Compound  Space group  Method  Result  experiment
Lu2Mn2O7  Fd-3m, #227  r2SCAN  largest atomic moment 2.57 μB; magnetisation 0.59 T; lead of parallel spins over the best other order 1 meV per magnetic atom  saturation moment per atom = 0.4727 μB (powder, 5 K, magnetization versus field)
Y2Re3Ir(01-12) slab  R-3m, #166  r2SCAN  surface energy 2.36 J/m²  -